PBE predicts that intermetallic SrAu5 (space group P6/mmm) (-0.75% axial strain in the [0001] direction) has a volume per atom of 21.9 Å^3/atom. When unstrained SrAu5 (P6/mmm) is measured, the volume is 21.10 Å³/atom (diffraction).
PBEsol gives V4AlC3 MAX phase (space group P63/mmc) ((0001)-plane biaxial strain: +3%) an electronic DOS in a window of about ±0.4 eV centered on the Fermi energy of 0.507 states/eV per atom.
PBE gives intermetallic Ni3Ag3Bi2 (space group Pm) a volume per atom of 18.2 Å^3/atom.
PET-OMat-S (machine-learned potential) gives TaTiSi2 (space group R-3m) a heat of formation of -0.28 eV/atom.